First-principles data

HSE06 gives Lu2Si2O7 in P41212 a calculated band gap E_g of 7.03 eV. When Lu2Si2O7 (C2/m) is measured, the optical gap is 7.15 eV (10 K, exciton peak in synchrotron VUV luminescence excitation).